First-principles data

Compound; Space group; Case; Functional; Volume per atom [Å³/atom]; expt.
cubic ReO3; No. 221; uniaxial strain ∥ [111]: +1.5%; DFT (r2SCAN); 13.2; unstrained ReO3 (Pm-3m): volume 13.02 Å³/atom (diffraction)
Ti4NiAg; No. 123; -; hybrid DFT (HSE06); 15.8; -